DFT results

orthorhombic Mg$_{3}$SeTe$_{2}$ (No. 44) was studied in TPSS, where its average volume per atom equals 31.6 A^3/atom.
Within DFT (PBEsol), monoclinic ordered Hf$_{0.5}$Zr$_{0.5}$O$_{2}$ (No. 11) (ε_[100] = -0.5%, uniaxial) is found to have an average volume per atom of 10.9 A^3/atom.
Within DFT (PBEsol), monoclinic As$_{2}$BaNi$_{2}$ (No. 12) ((001) plane strained biaxially by +1.6%) is found to have an average volume per atom of 19.7 A^3/atom.
Within DFT (PBE), tetragonal In$_{2}$N$_{7}$Sc$_{5}$ (No. 139) ((110) plane strained biaxially by +2%) is found to have an average volume per atom of 12.3 A^3/atom.
Within MACE-MPA-0+D3(BJ) (machine-learned potential), orthorhombic GaN$_{3}$ScY (No. 44) ((001) plane strained biaxially by +3%) is found to have an average volume per atom of 12.3 A^3/atom.
In experiments on unstrained GaLi2 (Cmcm), the volume is 15.83 Å³/atom (diffraction). orthorhombic GaLi$_{2}$ (No. 63) ((010) plane strained biaxially by +1.5%) was studied in r2SCAN meta-GGA (remark: doubtful), where its average volume per atom equals 15.4 A^3/atom.
Within r2SCAN meta-GGA, monoclinic AlAs$_{8}$Ga$_{4}$In$_{3}$ (No. 6) is found to have an average volume per atom of 24.8 A^3/atom.
trigonal ordered HfS$_{0.5}$Se$_{1.5}$ (No. 156) ((0001) plane strained biaxially by -1%) was studied in rev-vdW-DF2, where its average volume per atom equals 24.0 A^3/atom.
Within vdW-DF-C09, orthorhombic C$_{2}$VW (No. 25) ((100) plane strained biaxially by -2.25%) is found to have an average volume per atom of 9.5 A^3/atom.
SbOCl3 (P42/mnm) (at 1.5 GPa) was studied in PET-MAD-S 1.6+D3(BJ) (machine-learned potential), where its average volume per atom equals 21.3 A^3/atom.
tetragonal AuPb$_{4}$Pd (No. 97) was studied in DFT (PBE), where its average volume per atom equals 25.6 A^3/atom.
orthorhombic Ba$_{2}$O$_{6}$PbTi (No. 25) (ε_[100] = -2.4%, uniaxial) was studied in r2SCAN meta-GGA, where its average volume per atom equals 14.3 A^3/atom.
In experiments on Sr2Mn2O5 (Pbam), the volume is 12.58 Å³/atom (diffraction). Sr2Mn2O5 (P4/mmm) (started as Cmmm) was studied in CHGNet 0.3.0 (machine-learned potential) (remark: not the ground state), where its average volume per atom equals 13.4 A^3/atom.
hexagonal RhRu$_{9}$ (No. 187) ((0001) plane strained biaxially by +1.2%) was studied in GFN1-xTB (tight binding), where its average volume per atom equals 14.4 A^3/atom.
Experiment gives LaAlO3 (Pm-3m) a volume of 11.11 Å³/atom (diffraction). Within SevenNet-0 (machine-learned potential), trigonal LaAlO$_{3}$ (lanthanum aluminum oxide) (No. 156) is found to have an average volume per atom of 14.1 A^3/atom.
cubic Co$_{7}$Ge$_{6}$Zr$_{4}$ (No. 229) (ε_[110] = +1%, uniaxial) was studied in PET-OMAD-S (machine-learned potential), where its average volume per atom equals 13.9 A^3/atom.
orthorhombic IrPtTaW (No. 25) was studied in r2SCAN meta-GGA, where its average volume per atom equals 15.6 A^3/atom.
Within DFT (PBEsol), monoclinic Co$_{3}$NiSi$_{8}$ (No. 12) is found to have an average volume per atom of 12.6 A^3/atom.
MgCd2ZnS4 (P3m1) (-0.8% uniaxial strain along [11-20]) was studied in PET-OMat-S (machine-learned potential), where its average volume per atom equals 23.8 A^3/atom.
Within DFT-LDA, rhombohedral ordered In$_{0.8}$Al$_{0.2}$P (No. 160) ((0001) plane strained biaxially by -1%) is found to have an average volume per atom of 23.5 A^3/atom.
In experiments on Ti (P63/mmc), the volume is 17.66 Å³/atom (diffraction). Within DFT (PBE), fcc titanium is found to have an average volume per atom of 17.3 A^3/atom.
Within MACE-MPA-0 (machine-learned potential), Cr2Fe2C (P4/mmm) (-2% uniaxial strain along [001]) is found to have an average volume per atom of 10.5 A^3/atom.
In experiments on unstrained BaSnO3 (Pm-3m), the volume is 13.87 Å³/atom (diffraction). cubic BaSnO3 (Pm-3m) (+1% uniaxial strain along [001]) was studied in RPBE, where its average volume per atom equals 15.0 A^3/atom.
Within PET-MAD-S 1.6 (machine-learned potential), trigonal BiSbTe (No. 156) (ε_[1$\bar{1}$00] = +3%, uniaxial) is found to have an average volume per atom of 34.6 A^3/atom.
Within DFT (PBEsol), tetragonal CdCuO$_{2}$ (No. 129) is found to have an average volume per atom of 13.6 A^3/atom.
Measurements on As2Ba (Pc) find a volume of 28.99 Å³/atom (diffraction). Within DFT-LDA, hexagonal As$_{2}$Ba (No. 191) is found to have an average volume per atom of 27.0 A^3/atom.
Within rigid-ion Morse (force field), trigonal ordered Mg$_{0.25}$Zn$_{0.75}$O (No. 156) (ε_[0001] = -3%, uniaxial) is found to have an average volume per atom of 11.6 A^3/atom.
rhombohedral Al$_{2}$GaInP$_{4}$ (No. 160) (ε_[0001] = +0.75%, uniaxial) was studied in GFN1-xTB (tight binding), where its average volume per atom equals 22.8 A^3/atom.
Within r2SCAN meta-GGA, orthorhombic AlW$_{7}$ (No. 65) is found to have an average volume per atom of 15.8 A^3/atom.
Within PET-OMat-S (machine-learned potential), Na2BiSbO6 (R3) (+0.5% biaxial strain in the (0001) plane) is found to have an average volume per atom of 14.5 A^3/atom.
In experiments on unstrained VC (Fm-3m), the volume is 9.14 Å³/atom (diffraction). Within GFN1-xTB (tight binding), rock-salt vanadium(IV) carbide (No. 225) ((001) plane strained biaxially by +1%) is found to have an average volume per atom of 8.9 A^3/atom.
rhombohedral CoNiSi$_{4}$ (No. 166) was studied in GFN1-xTB (tight binding), where its average volume per atom equals 14.2 A^3/atom.